Simulation summary

## In4NiEu in Cmcm, #63
r2SCAN meta-GGA results
volume: 22.7 Å³ per atom

## LiY4N4 in I4/mmm
r2SCAN meta-GGA results
volume: 15.2 Å³ per atom

## Nb3NiBiPb3O13 in P31, #144
r2SCAN meta-GGA results
volume: 14.2 Å³ per atom

## NaAlC2N4 in Pnnm, #58
B3LYP results
volume: 11.1 Å³ per atom

## CdCu3 in P63/mmc, #194
r2SCAN meta-GGA results
volume: 13.5 Å³ per atom

## Sb4Te3 in R-3m, #166
r2SCAN+D4 results
volume: 31.2 Å³ per atom

## CrBe11O12 in P42/mmc, #131
r2SCAN+U results
volume: 7.2 Å³ per atom

## TiV4C5 in R-3m
r2SCAN meta-GGA results
volume: 9.1 Å³ per atom

## AuIn4Te2 in P-3m1
r2SCAN+rVV10 results
volume: 28.3 Å³ per atom

## In4Pt3Pd in R3, #146
r2SCAN+rVV10 results
volume: 17.7 Å³ per atom

## Sc7B10S2 in P-6m2, #187
r2SCAN meta-GGA results
volume: 11.5 Å³ per atom

## BaB2C8 in Amm2, #38
HSE06 hybrid DFT results
volume: 13.4 Å³ per atom

## Al2LiB4N in R-3m, #166
r2SCAN meta-GGA results
volume: 8.6 Å³ per atom

## Ni3GeO6 in R3
r2SCAN+U results
volume: 9.4 Å³ per atom

## CoKO2 in Pbca, #61
r2SCAN+U+rVV10 results
volume: 14.7 Å³ per atom
expt.: CoKO2 (P4/nmm): volume 14.36 Å³/atom (diffraction)

## PbSnC4N2H16I6 in P1, #1
optB86b-vdW results
volume: 17.4 Å³ per atom

## half-Heusler BiNiLu in F-43m, #216
r2SCAN meta-GGA results
volume: 21.4 Å³ per atom

## RhScO3 in R3c, #161
r2SCAN meta-GGA results
volume: 11.1 Å³ per atom